Computed values

crystal  symmetry  measured  method  result
tiemannite (mercury selenide)  -  Debye temperature 151 K (zincblende, from elastic constants, low-temperature limit)  vdW-DF2  longitudinal speed of sound 2.59 km/s; transverse speed of sound 1.20 km/s; Debye temperature 122 K
magnesium plumbide  Fm-3m  Debye temperature 244 K  BEEF-vdW  longitudinal speed of sound 3.49 km/s; transverse speed of sound 2.07 km/s; Debye temperature 222 K
epsilon-iron monosilicide  -  Debye temperature 690 K (from elastic constants, ultrasonic elastic constants)  BEEF-vdW  longitudinal speed of sound 8.06 km/s; transverse speed of sound 4.78 km/s; Debye temperature 709 K
PbTaSe2  P-6m2  Debye temperature 145 K (single crystal, calorimetric, low-temperature heat capacity)  SCAN  longitudinal speed of sound 3.25 km/s; transverse speed of sound 1.63 km/s; Debye temperature 172 K
CsCl-type cesium bromide  Pm-3m  longitudinal speed of sound 2.478 km/s (CsCl type, single crystal, 298 K, Hill average of single-crystal constants, ultrasonic pulse), transverse speed of sound 1.408 km/s (CsCl type, single crystal, 298 K, Hill average of single-crystal constants, ultrasonic pulse)  r2SCAN  longitudinal speed of sound 2.53 km/s; transverse speed of sound 1.46 km/s
type-I clathrate K4Si23  -  Debye temperature 577 K (type-I clathrate)  r2SCAN  longitudinal speed of sound 8.10 km/s; transverse speed of sound 4.95 km/s; Debye temperature 597 K
layered perovskite distrontium ruthenate  -  Debye temperature 417 K (polycrystal, calorimetric, low-temperature limit, fit 4-12 K, relaxation calorimetry)  PBE  longitudinal speed of sound 6.11 km/s; transverse speed of sound 3.24 km/s; Debye temperature 447 K
LiSn2As2  R-3m  -  r2SCAN+D3  longitudinal speed of sound 3.46 km/s; transverse speed of sound 1.83 km/s; Debye temperature 205 K
HfRh3  Pm-3m  Debye temperature 400 K (Cu3Au type, calorimetric, annealed 3 h at 1700 °C, low-temperature specific heat)  MS2  longitudinal speed of sound 5.64 km/s; transverse speed of sound 3.18 km/s; Debye temperature 427 K
diamond cubic silicon  -  longitudinal speed of sound 8433 m/s (diamond structure), transverse speed of sound 5.41 km/s, Debye temperature 625 K (diamond, mean value)  revPBE  longitudinal speed of sound 8.66 km/s; transverse speed of sound 5.25 km/s; Debye temperature 627 K
ferroelectric lithium tantalate  R3c  longitudinal speed of sound 6.19 km/s, transverse speed of sound 3.514 km/s (trigonal, 298 K, Hill average of measured adiabatic single-crystal elastic constants), Debye temperature 504 K (single crystal, from elastic constants, tantalum-rich crystal, from measured elastic constants)  r2SCAN+D3  longitudinal speed of sound 5.93 km/s; transverse speed of sound 3.56 km/s; Debye temperature 537 K
L12 ZrRh3  Pm-3m  Debye temperature 436 K (calorimetric)  vdW-DF2  longitudinal speed of sound 5.39 km/s; transverse speed of sound 2.97 km/s; Debye temperature 383 K
cubic aluminum arsenide  -  longitudinal speed of sound 5.7 km/s (approximate, derived from GaAs/AlAs superlattice line frequencies with elastic model, along growth axis, Raman folded acoustic phonons), Debye temperature 417 K (cubic, 300 K)  vdW-DF2  longitudinal speed of sound 5.68 km/s; transverse speed of sound 3.41 km/s; Debye temperature 383 K
V2CAs  P63/mmc  Debye temperature 444 K (211 MAX phase, calorimetric)  rev-vdW-DF2  longitudinal speed of sound 7.43 km/s; transverse speed of sound 4.24 km/s; Debye temperature 612 K
fluorite calcium fluoride  -  longitudinal speed of sound 6.68 km/s (fluorite), transverse speed of sound 3.68 km/s (273.1 K, Hill average of single-crystal constants), Debye temperature 474 K (representative value)  vdW-DF2  longitudinal speed of sound 6.60 km/s; transverse speed of sound 3.58 km/s; Debye temperature 487 K
L12 TiRh3  -  Debye temperature 526 K (calorimetric)  AM05  longitudinal speed of sound 6.47 km/s; transverse speed of sound 3.66 km/s; Debye temperature 502 K
half-Heusler TiNiSn  F-43m  Debye temperature 417 K (calorimetric, low-temperature specific heat)  LDA  longitudinal speed of sound 5.77 km/s; transverse speed of sound 3.20 km/s; Debye temperature 418 K
layered LiVO2  R-3m  -  rVV10  longitudinal speed of sound 7.45 km/s; transverse speed of sound 4.32 km/s; Debye temperature 682 K
cerium tritelluride  Cmcm  -  PBEsol  longitudinal speed of sound 3.05 km/s; transverse speed of sound 1.75 km/s; Debye temperature 175 K
YTe3  Cmcm  Debye temperature 184 K (in the charge-density-wave state, from the low-temperature heat capacity, on a single crystal)  r2SCAN+D4  longitudinal speed of sound 3.38 km/s; transverse speed of sound 1.88 km/s; Debye temperature 190 K
Y-123 (yttrium barium copper oxide)  -  longitudinal speed of sound 4.2 km/s (ceramic, 300 K), transverse speed of sound 2.6 km/s (ceramic, 300 K), Debye temperature 375 K (ceramic, calorimetric, unirradiated)  rev-vdW-DF2  longitudinal speed of sound 5.62 km/s; transverse speed of sound 3.05 km/s; Debye temperature 425 K
α-scandium  -  longitudinal speed of sound 5.57 km/s, transverse speed of sound 3.07 km/s (polycrystal, transducer transit time), Debye temperature 345.3 K  BEEF-vdW  longitudinal speed of sound 5.54 km/s; transverse speed of sound 3.14 km/s; Debye temperature 357 K
Na3Si17  Fd-3m  Debye temperature 575 K (type-II clathrate, calorimetric, heat capacity)  r2SCAN  longitudinal speed of sound 8.10 km/s; transverse speed of sound 4.70 km/s; Debye temperature 573 K
Ag  Fm-3m  longitudinal speed of sound 3.64 km/s, transverse speed of sound 1590 m/s (from measured elastic properties), Debye temperature 215 K (representative value)  RPBE  longitudinal speed of sound 3.32 km/s; transverse speed of sound 1.57 km/s; Debye temperature 195 K
magnetite (ferroferric oxide)  Fd-3m  longitudinal speed of sound 7.38 km/s (magnetite), transverse speed of sound 3407 m/s (magnetite, inverse spinel, single crystal, isotropic average from single-crystal constants, GHz ultrasonic interferometry), Debye temperature 314 K (300 to 800 K, effective value for Fe on octahedral B site only, from recoil-free fraction, Mössbauer line areas)  AM05  longitudinal speed of sound 6.83 km/s; transverse speed of sound 3.24 km/s; Debye temperature 502 K
skutterudite iridium triantimonide  -  longitudinal speed of sound 4675 m/s, or 4.675 km/s (skutterudite, 298 K, ultrasonic), transverse speed of sound 2717 m/s (skutterudite, 298 K, ultrasonic), Debye temperature 303 K (skutterudite)  MS2  longitudinal speed of sound 4.64 km/s; transverse speed of sound 2.68 km/s; Debye temperature 302 K
skutterudite LaOs4Sb12  -  Debye temperature 270 K (single crystal, calorimetric, relaxation calorimetry)  RPBE  longitudinal speed of sound 4.21 km/s; transverse speed of sound 2.38 km/s; Debye temperature 267 K
RuIn3  P42/mnm  Debye temperature 258 K (single crystal, calorimetric, specific heat)  revPBE  longitudinal speed of sound 4.21 km/s; transverse speed of sound 2.42 km/s; Debye temperature 278 K
zinc-blende ZnTe  -  longitudinal speed of sound 3.8 km/s (298 K), Debye temperature 225.3 K (from elastic constants, ultrasonic elastic constants at low temperature)  OFR2  longitudinal speed of sound 3.76 km/s; transverse speed of sound 2.07 km/s; Debye temperature 224 K
rock-salt hafnium nitride  -  Debye temperature 421 K (B1, calorimetric, computed per mole of metal atoms only, low-temperature specific heat)  r2SCAN  longitudinal speed of sound 6.11 km/s; transverse speed of sound 3.48 km/s; Debye temperature 504 K
delta-tungsten carbide  -  longitudinal speed of sound 6900 m/s, transverse speed of sound 4.4 km/s (ceramic, 98.5% dense, sound velocity measurement), Debye temperature 621 K (calorimetric, per gram-atom of alloy, low-temperature heat capacity)  r2SCAN+D4  longitudinal speed of sound 7.19 km/s; transverse speed of sound 4.38 km/s; Debye temperature 658 K
alpha-Sm  R-3m  longitudinal speed of sound 2.875 km/s (293 K), transverse speed of sound 1.618 km/s (293 K), Debye temperature 166 K (rhombohedral, mean value)  optB88-vdW  longitudinal speed of sound 3.04 km/s; transverse speed of sound 1.74 km/s; Debye temperature 179 K